[DFT (PBEsol)] ordered Mg0.2Zn0.8Se0.2Te0.8 (space group Imm2, No. 44): electron band mass = 0.10 m0
[PBE+D3(BJ)] Zr2S2SeTe (space group Pm): ΔE_f = -1.39 eV per atom
[DFT (PBE)] YSc4N5 (space group C2/m, No. 12): length of lattice vector a = 10.78 Å, b = 3.249 Å, unit cell dimension c = 7.972 Å
[rev-vdW-DF2] beta-H2NiO2: largest on-site spin moment = 1.587 μ_B; vs experiment: ordered moment = 2 μB (beta, brucite type, powder, for Ni, neutron diffraction)
[vdW-DF2] hexagonal ZnS, (11-20) face, thickness t = 7.7 Å: CBM depth below vacuum = 4.15 eV; vs experiment: ZnS (cubic, F-43m): electron affinity = 3.9 eV (298 K)
[PW91] hexagonal YSi2, neutral vacant Si site (Va_Si), 24-atom simulation cell, Y-rich chemical potentials (remark: doubtful: it includes the strain energy of another functional's geometry): defect formation enthalpy ΔH_f = -1.57 eV
[HSE06 hybrid DFT] AgCl, slab cut parallel to the (001) plane, slab thickness of about 11 Å: CBM depth below vacuum = 3.82 eV
[DFT (PBE)] SiC (space group Imm2, No. 44), neutral vacant C site (Va_C), +2.25% biaxial strain in the (110) plane, 32-atom supercell: mean radial shift ⟨Δr⟩ of the defect's first neighbours (negative if inward) = -0.035 Å, maximum displacement of a host atom from its unrelaxed position = 0.235 Å
[DFT (PBE)] erniggliite (Tl2As2SnS6), neutral S antisite on the Tl site (S_Tl), cell size N_atoms = 33: M_tot per cell = 0.999 μ_B, largest on-site spin moment = 0.273 μ_B
[MACE-MPA-0 (machine-learned potential)] Na3TlTe3 (space group Pm-3m, No. 221): Voigt–Reuss–Hill shear modulus = 8.21 GPa, Hill-averaged Young's modulus = 21.98 GPa, single-crystal elastic constant C11 = 44.83 GPa, single-crystal elastic constant C12 = 11.70 GPa, single-crystal elastic constant C44 = 4.91 GPa, maximum zone-centre vibrational frequency of the computational cell = 149.9 cm^-1
[DFT (PBEsol)] ordered MgSn0.5Si0.5N2 (space group I-4, No. 82), (100) face, thickness t = 9.4 Å: γ_surf = 2.90 J m⁻²
[r2SCAN meta-GGA] Sn3SiGe4 (space group P-43m): density of electronic states g(E) within roughly 0.4 eV on either side of the Fermi level = 0.028 states/eV per atom
[PET-OMat-S (machine-learned potential)] TlBiS2 (space group R-3m), neutral S vacancy, 28-atom cell, from the pure elements: defect formation enthalpy ΔH_f = 1.87 eV
[DFT (PBE)] wurtzite GaN (space group P63mc), neutral N vacancy, 36-atom cell (remark: doubtful): M_tot per cell = 0.481 μ_B, largest on-site spin moment = 0.014 μ_B
[WC] Ba2Sn (space group Pnma, No. 62), (010) face, thickness t = 11.1 Å: IP = 2.26 eV
[r2SCAN+rVV10] GeBiSbTe4 (space group R3m) (remark: doubtful: it includes the strain energy of another functional's geometry): ΔE_f = -0.14 eV per atom
[DFT (PBEsol)] Mg3ZnO4 (space group Pm-3m): maximum zone-centre vibrational frequency of the computational cell = 516.5 cm^-1, mixing enthalpy with respect to Fm-3m MgO and Fm-3m ZnO = -6.070 meV per atom
[r2SCAN meta-GGA] ordered W0.6Mo0.4Si2 (space group C2/m, No. 12), (100) face, thickness t = 8.3 Å: E_vac − E_F = 4.51 eV
[DFT (PBEsol)] ordered Ta0.5Nb0.5P2 (space group Cm, No. 8) (remark: without LO-TO splitting): highest phonon wavenumber at q = 0 (without LO–TO splitting) = 444 cm^-1
[DFT (PBE)] CoNiGe2 (space group Pmn2_1, No. 31): density of electronic states g(E) within roughly 0.2 eV on either side of the Fermi level = 0.364 states/eV per atom
[DFT (PBEsol)] zinc-blende Si0.5Ge0.5, In replacing Si (In_Si), 12.5% In doping: length of lattice vector a = 5.607 Å, mean dopant–neighbour distance over the 4 closest atoms = 2.535 Å, ΔV/V (per-atom volumes) = 3.658 %
[EAM (force field)] WMo2 (space group C2/m, No. 12), (010) face, thickness t = 6.6 Å: γ_surf = 2.32 J m⁻²
[PET-OMat-S (machine-learned potential)] CaFeCoP2 (space group I-4m2, No. 119): V/N = 14.4 A^3/atom
[DFT (PBE)] Fe2Co2PtNi3 (space group P4mm, No. 99), Ga replacing Co (Ga_Co), 1 of 8 replaced: length of lattice vector a = 3.636 Å, unit cell dimension c = 7.202 Å, mean dopant–neighbour distance over the 12 closest atoms = 2.596 Å, ΔV/V (per-atom volumes) = 0.813 %
[PBE+D3(BJ)] BiF5 (space group I4/m, No. 87), neutral interstitial H (H_i), cell size N_atoms = 24: maximum displacement of a host atom from its unrelaxed position = 0.420 Å
[DFT (PBE)] beta-Sn3N4 (space group P6_3/m, No. 176): Voigt–Reuss–Hill shear modulus = 34.44 GPa, Hill-averaged Young's modulus = 93.33 GPa, single-crystal elastic constant C11 = 142.4 GPa, single-crystal elastic constant C12 = 96.88 GPa, single-crystal elastic constant C13 = 63.68 GPa, single-crystal elastic constant C33 = 240.1 GPa; vs experiment: Sn3N4 (γ, spinel, Fd-3m): shear modulus = 64 GPa (nanoindentation)
[rVV10] VSnS4 (space group C2/m, No. 12), two-dimensional structure, layer count 1: ΔE_f = -0.56 eV per atom
[PW91] MgO: ΔE_f = -2.76 eV per atom; vs experiment: formation enthalpy = -603 kJ/mol (from combustion enthalpy of the element)
[MACE-MPA-0 (machine-learned potential)] ordered Zn2Sn0.5Si0.5O4 (space group I-4, No. 82), neutral interstitial Cu (Cu_i), supercell size: 28 atoms, reference: pure elements: defect formation enthalpy ΔH_f = 2.08 eV
[HSE03] ScInO3 (space group R3c, No. 161), (11-20) face, thickness t = 8.1 Å: calculated minimum direct band gap = 3.230 eV
[PBE+D3(BJ)] antifluorite Mg2Sn (space group Fm-3m, No. 225), (111) face, thickness t = 7.8 Å (remark: doubtful: the cell isn't fully relaxed): CBM depth below vacuum = 3.19 eV
[rSCAN] BPS4 (space group I-4, No. 82): calculated max. energy gap near E_F = 2.776 eV, calculated energy gap between occupied and unoccupied states = 2.776 eV; vs experiment: BPS4 (alloy, Ibam): band gap = 3.3 eV (UV-vis-NIR spectroscopy)